We ran DD-r2SCANH on Al2CuAgS4 (I-42m, no. 121) and found that its computed band gap is 2.95 eV.
In the lab, CuInS2 (I-42d) shows a band gap of 1.5 eV (chalcopyrite). We ran HSE03 on chalcopyrite CuInS2 (I-42d) and found that its computed band gap is 1.09 eV.
We ran sX-LDA on NbLaCa2O6 (C2/m, no. 12) (on the lattice of Sr2LaNbO6) and found that its computed band gap is 4.21 eV.
We ran DD-RSH-CAM on C8H9NSe (P-1, no. 2) and found that its computed band gap is 4.15 eV.
Measurements on Ga2AlN3 (alloy, P63mc) find a band gap of 4.09 eV (film, photoluminescence peak). We ran GW (G₀W₀@HSE06) on Ga2AlN3 (P3m1) (-2% biaxial strain in the (0001) plane) and found that its computed band gap is 4.47 eV.
When PbTa3C (Cmcm, no. 63) is calculated with r2SCAN+rVV10+SOC, the computed band gap is 0.00 eV.
We ran DFT-PBEsol on RbTe (Pbam, no. 55) (+0.8% uniaxial strain along [100]) and found that its computed band gap is 0.84 eV.
As measured, unstrained YBO2Se (Cmc21) has a band gap of 3.45 eV (optical). We ran hybrid DFT (HSE06) on YBO2Se (Cmc21, no. 36) (-1.2% uniaxial strain along [010]) and found that its computed band gap is 3.33 eV.
When Pb4CdS3Se2 (I4/mmm, no. 139) (on the lattice of MgPb4S3Se2) is calculated with DFT-PBEsol, the computed band gap is 0.51 eV.
We ran DFT (r2SCAN) on In4GeSb2Se (I-42m, no. 121) and found that its computed band gap is 0.00 eV.
When MnTl2GeTe4 (I-42m, no. 121) is calculated with DFT (LDA), the computed band gap is 0.37 eV.
When Hg4STe3 (P3m1) is calculated with hybrid DFT (HSE06), the computed band gap is 0.00 eV.
When GaNiPdHf (F-43m, no. 216) is calculated with PBEsol+SOC, the computed band gap is 0.00 eV.
When Ni2Co4Fe2Mn (P3m1, no. 156) (on the lattice of MnFe2Co4Pd2) is calculated with hybrid DFT (HSE06), the computed band gap is 0.00 eV.
When Zr2Sn2S5Se3 (P3m1) (at 8 GPa) is calculated with DFT (LDA), the computed band gap is 0.00 eV.
We ran DFT (LDA) on ZrWS3Se (Pm) (+4.5% uniaxial strain along [001]) and found that its computed band gap is 0.00 eV.